Simulation summary

r²SCAN predicts that rhombohedral CoO$_6$Pb$_2$Te in R$\bar{3}$, no. 148 (+2.4% uniaxial deformation along [0001]) has a magnetic moment of 0.30 μB/atom. GGA-PBEsol predicts that MnFe2PdNi2 in Pmmm (at 3 GPa) has a magnetic moment of 0.00 μB/atom. GGA-PBEsol gives tetragonal triiron boride in I$\bar{4}$2m, no. 121 (-3.6% equibiaxial strain in (100)) a magnetic moment of 1.19 μB/atom. LDA gives tetragonal Ni$_3$Pd in I4/mmm, no. 139 a magnetic moment of 0.57 μB/atom. In the lab, Ni0.75Pd0.25 (alloy, Fm-3m) shows a saturation moment per atom of 0.59 μB.